Calculated properties

tetragonal Mg₃Pt₄Zn in I4/mmm / PET-OMAD-S (machine-learned potential) / average volume per atom: 14.9 A^3/atom
monoclinic AlInGaBSb₃As in Pm / r²SCAN / average volume per atom: 26.0 A^3/atom
triclinic TiNbNi₈Ga₂ in P-1 / BEEF-vdW / average volume per atom: 12.5 A^3/atom
Bi2Sn2O7 in C2/m, at 12 GPa / r2SCAN+D3(BJ) / average volume per atom: 12.3 A^3/atom
rhombohedral K₃Ag₃Bi₂ in R-3m / r²SCAN / average volume per atom: 32.1 A^3/atom
Ga2Al2N3P in P3m1, +1.6% biaxial strain in the (0001) plane / r²SCAN / average volume per atom: 13.1 A^3/atom
Ba2Cu2Cd2S5 in C2/m, +1% uniaxial strain along [001] / r²SCAN / average volume per atom: 23.3 A^3/atom
BaThF6 in Fm-3m / PET-MAD-S 1.6 (machine-learned potential) / average volume per atom: 28.2 A^3/atom
Ti4InC2S in P-6m2 / r2SCAN+rVV10 / average volume per atom: 13.6 A^3/atom
tetragonal MgZn₂O₃ in I-4m2, ε_biax = -1.5% in the (110) plane / PET-MAD-S 1.6 (machine-learned potential) / average volume per atom: 11.7 A^3/atom
trigonal ZnNiSb₂ in P-3m1 / SevenNet-0 (machine-learned potential) / average volume per atom: 20.0 A^3/atom
orthorhombic TiAl₅ in Amm2 / WC / average volume per atom: 16.1 A^3/atom
hexagonal SrLiBi in P6₃/mmc / optB88-vdW / average volume per atom: 29.5 A^3/atom
trigonal ZrV₂S₃Se₃ in P3m1 / r2SCAN+D3(BJ) / average volume per atom: 20.7 A^3/atom
ZnGeN2 in R-3m, +2% biaxial strain in the (10-10) plane / r²SCAN / average volume per atom: 9.8 A^3/atom; vs expt.: unstrained ZnGeN2 (Pna21): volume 11.40 Å³/atom (diffraction)
tetragonal MgZn₃Zr₄Rh₄ in I4mm, uniaxial strain ε = -2.4% along [001] / r2SCAN+rVV10 / average volume per atom: 16.4 A^3/atom
orthorhombic In₄GaP₄Bi in Imm2 / GGA-PBEsol / average volume per atom: 26.4 A^3/atom
tetragonal TiSnO₄ in I-4m2 / mBEEF / average volume per atom: 12.7 A^3/atom
RbZnI3 in Cmc21 / GGA-PBEsol / average volume per atom: 42.0 A^3/atom
rhombohedral YVN₂ in R-3m / r²SCAN / average volume per atom: 11.1 A^3/atom
ZrAuGa in P63mc / rSCAN / average volume per atom: 18.6 A^3/atom
SiCl3 in R-3 / optB88-vdW / average volume per atom: 27.8 A^3/atom
monoclinic Cs₃Bi₃Te₂SSe₃ in Cm / rMS-RPBEl / average volume per atom: 37.6 A^3/atom
cubic HfSi₇ in Fm-3m / r²SCAN / average volume per atom: 14.8 A^3/atom